MACE-MPA-0 (machine-learned potential) predicts that CuHgSTe (P4̄m2) has an elastic constant C44 of 6.77 GPa, a Poisson's ratio (Hill average) of 0.419, a longitudinal speed of sound in a polycrystal of 2.918 km/s, a transverse speed of sound in a polycrystal of 1.091 km/s and an elastic Debye temperature of 124.3 K. Experimentally, ThC (Fm-3m) has a Debye temperature of 262 K (calorimetric, heat capacity). DFT (PBEsol) gives rocksalt thorium monocarbide (Fm3̄m) an elastic constant C44 of 78.38 GPa, a Poisson's ratio (Hill average) of 0.272, a longitudinal speed of sound in a polycrystal of 4.727 km/s, a transverse speed of sound in a polycrystal of 2.644 km/s and an elastic Debye temperature of 330.7 K. MACE-MPA-0 (machine-learned potential) gives CdBe4S4Te (R3m) an elastic constant C44 of 27.14 GPa. PET-OMat-S (machine-learned potential) gives Sn₄Ge₂Se₃Te₃ (P3m1) an elastic constant C44 of 20.81 GPa, a Poisson's ratio (Hill average) of 0.269, a longitudinal speed of sound in a polycrystal of 2.962 km/s, a transverse speed of sound in a polycrystal of 1.665 km/s and an elastic Debye temperature of 179.3 K. DFT-LDA predicts that rock-salt SnAs (Fm-3m) has an elastic constant C44 of 30.07 GPa. GFN1-xTB (tight binding) gives In6P5As (P-4m2) an elastic constant C44 of 29.18 GPa. SevenNet-0 (machine-learned potential) gives CuAu-ordered GaSb₀.₅As₀.₅ an elastic constant C44 of 21.09 GPa, a Poisson's ratio (Hill average) of 0.325, a Vickers hardness (empirical estimate) of 2.719 GPa, a longitudinal speed of sound in a polycrystal of 3.651 km/s, a transverse speed of sound in a polycrystal of 1.858 km/s and an elastic Debye temperature of 207.2 K. MACE-MPA-0+D3(BJ) (machine-learned potential) predicts that Na2TaNbO6 (P4/mmm) has an elastic constant C44 of 71.32 GPa, a Poisson's ratio (Hill average) of 0.272, a longitudinal speed of sound in a polycrystal of 7.664 km/s, a transverse speed of sound in a polycrystal of 4.286 km/s and an elastic Debye temperature of 611.0 K. MACE-MPA-0 (machine-learned potential) predicts that CrTiSr₂O₆ (P4/mmm) has an elastic constant C44 of 91.71 GPa. PET-OMat-S (machine-learned potential) gives AlRuTi₂ (P4/mmm) an elastic constant C44 of 73.07 GPa and a Poisson's ratio (Hill average) of 0.357. PET-OMat-S (machine-learned potential) gives Al₁₀CoTi₅ (P4mm) an elastic constant C44 of 88.88 GPa, a Poisson's ratio (Hill average) of 0.233, a longitudinal speed of sound in a polycrystal of 7.358 km/s, a transverse speed of sound in a polycrystal of 4.341 km/s and an elastic Debye temperature of 574.8 K. MACE-MPA-0 (machine-learned potential) gives copper gallium oxide (CuGaO₂) (P3m1) an elastic constant C44 of 8.70 GPa. Experimentally, H2NiO2 (P-3m1) has an ordered moment of 2 μB (beta, brucite type, powder, for Ni, neutron diffraction). rev-vdW-DF2 gives theophrastite (H₂NiO₂) (relaxed from P3̄m1) an elastic constant C44 of 35.90 GPa, a largest spin moment on one atom of 1.587 μB and a Poisson's ratio (Hill average) of 0.239. In experiments on Cu (Fm-3m), the C44 is 75.6 GPa (cubic, single crystal), the Poisson's ratio is 0.34 (fcc, 293 K), the longitudinal speed of sound is 5010 m/s (298 K, rolled), the transverse speed of sound is 2310 m/s (fcc, polycrystal) and the Debye temperature is 343 K (compiled low-temperature limit). DFT (PBEsol) predicts that fcc copper has an elastic constant C44 of 95.72 GPa, a Poisson's ratio (Hill average) of 0.342, a longitudinal speed of sound in a polycrystal of 5.215 km/s, a transverse speed of sound in a polycrystal of 2.558 km/s and an elastic Debye temperature of 381.4 K. PET-OMat-S+D3(BJ) (machine-learned potential) gives Mo4SSe4Te3 (P3m1) an elastic constant C44 of 16.80 GPa and a Poisson's ratio (Hill average) of 0.253. In the lab, Mn3GaN (Pm-3m) shows an ordered moment of 2.34 μB (cubic, for Mn, 4.2 K). DFT (PBEsol) predicts that manganese gallium nitride (Mn₃GaN) (Pm3̄m) has an elastic constant C44 of 127.0 GPa, a largest spin moment on one atom of 0.975 μB, a Poisson's ratio (Hill average) of 0.259, a longitudinal speed of sound in a polycrystal of 7.615 km/s, a transverse speed of sound in a polycrystal of 4.344 km/s and an elastic Debye temperature of 659.7 K. PET-MAD-S 1.6 (machine-learned potential) predicts that ZnHg₂N₂ (I4/mmm) has an elastic constant C44 of 18.10 GPa. PET-MAD-S 1.6 (machine-learned potential) gives CuMgSe₂ (P3m1) an elastic constant C44 of 12.08 GPa, a Poisson's ratio (Hill average) of 0.374, a longitudinal speed of sound in a polycrystal of 4.080 km/s, a transverse speed of sound in a polycrystal of 1.829 km/s and an elastic Debye temperature of 215.0 K. PET-OMat-S (machine-learned potential) gives SiSn (R-3m) an elastic constant C44 of 21.83 GPa, a Poisson's ratio (Hill average) of 0.312, a Vickers hardness (empirical estimate) of 3.101 GPa, a longitudinal speed of sound in a polycrystal of 4.124 km/s, a transverse speed of sound in a polycrystal of 2.157 km/s and an elastic Debye temperature of 237.7 K. SevenNet-0 (machine-learned potential) predicts that Tl₂FBr (P4/mmm) has an elastic constant C44 of 3.18 GPa. DFT-LDA predicts that AlGaNP (P3m1) has an elastic constant C44 of 56.25 GPa. vdW-DF-cx gives rhombohedral Sb2Se3 (R-3m) an elastic constant C44 of 28.71 GPa and a Poisson's ratio (Hill average) of 0.220. PET-OMAD-S (machine-learned potential) predicts that In5Ga2NAs6 (R3m) has an elastic constant C44 of 23.09 GPa. PET-OMat-S (machine-learned potential) predicts that Pb₃C₂Ge (I4̄m2) has an elastic constant C44 of 35.36 GPa.